Computed values

With PW91, we obtain for SiSn [No. 166] a calculated band gap of 0.00 eV. Calculations on the (010) face of NaLiAl$_{2}$O$_{4}$ [No. 12] (film thickness 5.7 Å) with HSE06@PBE yield a calculated band gap of 5.20 eV. With r2SCAN+rVV10, we obtain for GeIn$_{2}$Te$_{4}$ [No. 166] a calculated band gap of 0.00 eV. With PBE0@PBE, we obtain for NaNbO$_{2}$ [No. 194] a calculated band gap of 2.82 eV. Calculations on the (010) face of TaNbAsP [No. 44] (film thickness 3.4 Å) with PBE yield a calculated band gap of 0.00 eV. Calculations on CdHgMgTe$_{3}$ [No. 44] with PBE0@PBE yield a calculated band gap of 1.91 eV. Calculations on a sheet of BiSbSe3 with HSE06@PBE yield a calculated band gap of 1.16 eV. Calculations on cubic SrSnO$_{3}$ [No. 221] with WC yield a calculated band gap of 0.86 eV. In experiments on SrSnO3 (Pnma), the band gap is 4.16 eV. With PBE, we obtain for the (110) face of fluorite-type CoSi$_{2}$ (film thickness 3.8 Å) a calculated band gap of 0.00 eV. Calculations on the (001) face of insizwaite (PtBi$_{2}$) (film thickness 13.7 Å) with PBE yield a calculated band gap of 0.00 eV. As measured, bulk PtBi2 (Pa-3) has a band gap of 0 eV (a metal, no gap). With RPBE, we obtain for VNbO$_{4}$ [No. 113] a calculated band gap of 0.00 eV. With HSE06@PBE, we obtain for the (010) surface of GaAlN2 [Cm] (4.8 Å film) a calculated band gap of 2.74 eV. With vdW-DF2, we obtain for In$_{2}$O$_{3}$ [No. 12] a calculated band gap of 0.88 eV. When In2O3 (cubic, Ia-3) is measured, the band gap is 2.8 eV (direct). Calculations on the (001) face of InCl [No. 63] (film thickness 13.4 Å) with WC yield a calculated band gap of 1.72 eV. With HSE06@PBE, we obtain for the (110) face of zircon-type ZrSiO$_{4}$ (film thickness 9.3 Å) a calculated band gap of 6.48 eV. In the lab, bulk ZrSiO4 (body-centred tetragonal, I41/amd) shows a band gap of 6.5 eV (approximate experimental value). With HSE06@PBE, we obtain for Ga$_{2}$AlPAs$_{2}$ [No. 156] a calculated band gap of 1.80 eV. With PW91, we obtain for L11 NiCu [R-3m] a calculated band gap of 0.00 eV. With PBE0, we obtain for Si$_{3}$GeO$_{8}$ [No. 12] a calculated band gap of 6.22 eV. Calculations on Ga$_{4}$TeSe$_{2}$S [No. 10] with PBE0@PBE yield a calculated band gap of 2.13 eV. Calculations on InGa$_{3}$Al$_{2}$As$_{6}$ [No. 8] with PBE yield a calculated band gap of 0.39 eV. Calculations on SrCa$_{2}$F$_{6}$ [No. 139] with PBEsol yield a calculated band gap of 6.97 eV. With PBE, we obtain for the (100) surface of In2SbAs [P-4m2] (11.4 Å film) a calculated band gap of 0.40 eV. Experimentally, InAs0.50Sb0.50 (alloy, zinc blende, F-43m) has a band gap of 0.11 eV (film, 5 K, magneto-infrared transmission). With PBE+U, we obtain for MnSO$_{4}$ [No. 63] a calculated band gap of 3.56 eV. With PBE, we obtain for Cs3K2Cl5 [P4/mmm] a calculated band gap of 4.91 eV. With PBE, we obtain for the (010) face of AgTlTe [No. 62] (film thickness 9.9 Å) a calculated band gap of 1.23 eV. Calculations on an isolated sheet of Sb$_{2}$Se$_{2}$Te [No. 160] (3-layer slab) with HSE06 yield a calculated band gap of 0.19 eV. Calculations on an isolated sheet of 3R-MoSe$_{2}$ (5-layer slab) with WC yield a calculated band gap of 0.70 eV. Experiment gives MoSe2 (3-layer polytype, R3m) an optical gap of 1.4 eV (nanostructure, 2 layers, 4 K, photoluminescence). Calculations on ZrGeSi$_{4}$N$_{8}$ [No. 12] with GFN1-xTB (tight binding) yield a calculated band gap of 0.87 eV. With WC, we obtain for the (110) face of WMoN [No. 109] (film thickness 7.5 Å) a calculated band gap of 0.00 eV. With HSE06@PBE, we obtain for the (100) surface of Ba2CdAs2 [Cmc21] (9.1 Å film) a calculated band gap of 1.07 eV. With PBEsol, we obtain for the (10$\bar{1}$0) face of W$_{2}$Ta [No. 164] (film thickness 11.8 Å) a calculated band gap of 0.00 eV. Calculations on the (110) face of TaNiSi [No. 216] (film thickness 7.9 Å) with PBEsol yield a calculated band gap of 0.00 eV.